DFT results

With hybrid DFT (HSE06), we obtain for orthorhombic Al4Se4TeS in #25 a volume per atom of 28.1 Å^3/atom.
Calculations on orthorhombic Cs2CuMnI2Cl4 in #69 with DFT-PBEsol yield a volume per atom of 30.1 Å^3/atom.
With DFT (r2SCAN), we obtain for monoclinic Ti3Mo5 in #12 a volume per atom of 15.7 Å^3/atom.
With hybrid DFT (HSE06), we obtain for Cu4Mg2TiSnS2Te6 in Cm a volume per atom of 26.9 Å^3/atom.
With HISS, we obtain for cubic ZrRuFeSn in #215 a volume per atom of 15.5 Å^3/atom.
Calculations on rhombohedral In5Te2Se2S in #160 with DFT-PBEsol yield a volume per atom of 25.8 Å^3/atom.
Calculations on orthorhombic ZrTi3Ge2 in #42 with MACE-MPA-0 (machine-learned potential) yield a volume per atom of 17.1 Å^3/atom.
With DFT-PBEsol, we obtain for orthorhombic Cu4Zn2AlGa3 in #25 a volume per atom of 14.3 Å^3/atom.
Calculations on monoclinic Ca2Mn2P2N in #12 with DFT (r2SCAN) yield a volume per atom of 15.5 Å^3/atom.
Calculations on monoclinic SbSe2 in #12 with r²SCAN+D3(BJ) yield a volume per atom of 28.2 Å^3/atom.
Calculations on tetragonal BaMgAsH in #129 with DFT (LDA) yield a volume per atom of 21.5 Å^3/atom.
Calculations on rhombohedral Ba3SiS2O3 in #160 with r²SCAN+D3(BJ) yield a volume per atom of 23.2 Å^3/atom.
With DFT-PBEsol, we obtain for monoclinic Mn4PAs3 in #6 a volume per atom of 13.0 Å^3/atom.
Calculations on tetragonal Y2RhAl4Ge2 in #139 with DFT-PBEsol yield a volume per atom of 18.7 Å^3/atom.
With MACE-MPA-0 (machine-learned potential), we obtain for orthorhombic MoRu3Al2 in #65 a volume per atom of 14.1 Å^3/atom.
Calculations on tetragonal BaFeP in #129 with DFT (r2SCAN) yield a volume per atom of 24.8 Å^3/atom.
With DFT (r2SCAN), we obtain for tetragonal SnTiO3 a volume per atom of 13.2 Å^3/atom.
With DFT (r2SCAN), we obtain for triclinic Co2Cu2Ni3 in #2 a volume per atom of 10.9 Å^3/atom.
Calculations on tetragonal ZrTiAg in #129 with MS-B86bl yield a volume per atom of 19.1 Å^3/atom.
Calculations on rhombohedral Hf4Zr3Ti3Rh2 in #166 with DFT (r2SCAN) yield a volume per atom of 19.5 Å^3/atom.
Calculations on rhombohedral TaNbC2 in #160 with DFT-PBEsol yield a volume per atom of 11.2 Å^3/atom.
With DFT-PBEsol, we obtain for monoclinic V2PdAg in #12 a volume per atom of 14.1 Å^3/atom.
With DFT-PBEsol, we obtain for BaCuAs in I41md a volume per atom of 24.2 Å^3/atom.
Calculations on tetragonal La5YAg4 in #123 with SevenNet-0 (machine-learned potential) yield a volume per atom of 29.7 Å^3/atom.
With PET-MAD-S 1.6 (machine-learned potential), we obtain for hexagonal KLaCdF6 in #174 a volume per atom of 14.0 Å^3/atom.
Calculations on Ga2SeS in Imm2 with rev-vdW-DF2 yield a volume per atom of 23.4 Å^3/atom.
With TPSS, we obtain for cubic AgBC4N4 in #215 a volume per atom of 19.4 Å^3/atom.
Calculations on monoclinic Ta9Mo in #12 with DFT-PBEsol yield a volume per atom of 17.4 Å^3/atom.
Calculations on rhombohedral NaLiMgCoF6 in #146 with hybrid DFT (HSE06) yield a volume per atom of 11.2 Å^3/atom.
With DFT (r2SCAN), we obtain for tetragonal TiNb5Mo4Co2 in #107 a volume per atom of 15.7 Å^3/atom.
Calculations on LaNiGe in P63/mmc with r²SCAN+rVV10 yield a volume per atom of 21.0 Å^3/atom.
With MACE-MPA-0 (machine-learned potential), we obtain for monoclinic Ba2SrIrO6 in #12 a volume per atom of 16.2 Å^3/atom. Experiment gives Ba2SrIrO6 (R-3m) a volume of 15.63 Å³/atom (298 K, diffraction).